Calculations on Ta3NaRb2O9 [P-3m1] with HISS+SOC yield an electron effective mass of 0.41 mₑ.
With HSE06 hybrid DFT, we obtain for monoclinic fergusonite NbLuO4 (-1% biaxial strain parallel to (001)) a computed minimum direct energy gap of 5.423 eV, an energy difference ΔE with respect to the unstrained lattice of 1.566 meV per atom and an average in-plane normal stress (+ tensile, − compressive) of -2.272 GPa.
Calculations on MoZn4 [Im-3m] with HSE06 hybrid DFT (remark: doubtful) yield a B0 of 47 GPa.
With DFT (PBEsol), we obtain for AuNbTi2 [P4/mmm] (remark: without LO-TO splitting) a highest phonon wavenumber at q = 0 (without LO–TO splitting) of 264 1/cm.
Calculations on Sc3YC2S2 [P3m1] with r2SCAN meta-GGA yield an enthalpy of formation of -1.57 eV per atom.
With HSEsol, we obtain for Al7Zr [Fm-3m] a computed electronic band gap of 0.00 eV.
With HISS+SOC, we obtain for Al4In3Sb7 [R3m] a computed minimum direct energy gap of 1.380 eV and a hole effective mass (harmonic mean over directions) of 0.148 mₑ.
As measured, GeTe (R3m) has a highest zone-centre phonon of 122 cm⁻¹ (rhombohedral, A1 mode, Raman). With PET-OMAD-S (machine-learned potential), we obtain for rhombohedral GeTe (remark: without LO-TO splitting) a highest phonon wavenumber at q = 0 (without LO–TO splitting) of 107 1/cm.
Calculations on Na2Mg2PAs [P4mm] with DFT (PBEsol) yield an electron effective mass of 0.15 mₑ.
Calculations on TiSnPtS6 [R3] (+2.4% biaxial strain in the (0001) plane) with SevenNet-0+D3(BJ) (machine-learned potential) (remark: doubtful: it relaxed to a cell whose proportions differ from the given one's by over 8%; without LO-TO splitting) yield a highest phonon wavenumber at q = 0 (without LO–TO splitting) of 321 1/cm.
With optB86b-vdW, we obtain for In2S [Cmcm] (-1.5% biaxial strain parallel to (001)) a density of states N(E) averaged over approximately EF ± 0.2 eV of 0.227 states/eV per atom.
Calculations on CaLaAgCu [F-43m] with DFT-LDA yield a lowest Γ-point phonon frequency excluding acoustic modes (imaginary reported as negative) of 63.12 1/cm.
Calculations on γ′-Co3Ti (-0.75% biaxial strain parallel to (001)) with WC yield a computed electronic band gap of 0.00 eV.
With MACE-MPA-0 (machine-learned potential), we obtain for AlFeMnMo [P4mm] (+1.2% biaxial strain parallel to (100)) an energy difference ΔE with respect to the unstrained lattice of 2.932 meV per atom and an average in-plane normal stress (+ tensile, − compressive) of 3.049 GPa.
Calculations on TiP-type HfP [P63/mmc] with PET-MAD-S 1.6 (machine-learned potential) yield an enthalpy of formation of -1.43 eV per atom.
With WC, we obtain for TiCu3Al2 [P4/mmm] a density of states N(E) averaged over approximately EF ± 0.2 eV of 0.388 states/eV per atom, a near-EF spin polarization of 0.90 % and a highest spin moment of any atom of 0.478 Bohr magnetons.
With PET-OMAD-S+D3(BJ) (machine-learned potential), we obtain for CdCsSb [P63/mmc] a C44 of 13.29 GPa, a Voigt-Reuss-Hill Poisson ratio ν_VRH of 0.230, a polycrystalline P-wave velocity of 2.977 km s⁻¹, a polycrystalline transverse sound velocity of 1.763 km s⁻¹ and a θD^el of 174.9 K.
Measurements on Ti2MgO5 (Cmcm) find a band gap of 3.6 eV (298 K). With HSE06 hybrid DFT, we obtain for pseudobrookite Ti2MgO5 a computed electronic band gap of 4.48 eV.
Calculations on Cu3Ir [P-6m2] with HSE06 hybrid DFT yield a lowest Γ-point phonon frequency excluding acoustic modes (imaginary reported as negative) of 62.81 1/cm.
Measurements on ZrGeO4 (I41/a) find a highest zone-centre phonon of 802 cm⁻¹ (powder, Raman spectroscopy). Calculations on ZrGeO4 [I41/a] with DFT (PBEsol) (remark: without LO-TO splitting) yield a highest phonon wavenumber at q = 0 (without LO–TO splitting) of 766 1/cm.
Calculations on VSb4 [C2/c] with PBEsol+SOC yield a net magnetic moment μ of 0.14 Bohr magnetons per atom.
Calculations on Cs4KCuO2S [P4/mmm] with MACE-MPA-0+D3(BJ) (machine-learned potential) yield a lowest Γ-point phonon frequency excluding acoustic modes (imaginary reported as negative) of 11.97 1/cm.
Calculations on Au5AgPt2 [I4/mmm] ([110] axis strained uniaxially by -3%) with PET-OMAD-S (machine-learned potential) yield a lowest Γ-point phonon frequency excluding acoustic modes (imaginary reported as negative) of 64.58 1/cm.
With SevenNet-l3i5 (machine-learned potential), we obtain for CuZrGeSi [P4/nmm] an enthalpy of formation of -0.51 eV per atom.
With DD-r2SCANH, we obtain for MgSr2SbAs [Cmc21] a computed electronic band gap of 1.81 eV.
Calculations on InTi3B [Pm-3m] with HSE12 yield a lowest Γ-point phonon frequency excluding acoustic modes (imaginary reported as negative) of 160.6 1/cm.
With DFT (PBEsol), we obtain for Cs2SnCl4I2 [I4/mmm] a B0 of 11 GPa.
When Ga0.5In0.5As (alloy, F-43m) is measured, the band gap is 0.72 eV (polycrystal, 300 K, direct, n = 5e16 to 2.5e18 cm-3, photoconductivity). Calculations on chalcopyrite GaInAs2 with HISS+SOC yield a computed electronic band gap of 0.98 eV.
Calculations on MgBaS2 [Pnma] with DFT (PBEsol) yield an electron effective mass of 0.49 mₑ.
Calculations on AlB2N3 [Imm2] (+1% biaxial strain parallel to (010)) with HSE06+BSE yield a BSE refractive index at 589 nm of 2.205.
In the lab, unstrained SnS2 (hexagonal, P-3m1) shows a band gap of 2.3 eV. With HSE06+D3(BJ), we obtain for 2H-SnS2 [P-3m1] (+3.6% shear strain between [0001] and [11-20]) a computed electronic band gap of 2.31 eV.
With DFT-LDA, we obtain for Au4PtNi3 [R-3m] a density of states N(E) averaged over approximately EF ± 0.4 eV of 1.349 states/eV per atom, a near-EF spin polarization of -33.97 % and a highest spin moment of any atom of 0.362 Bohr magnetons.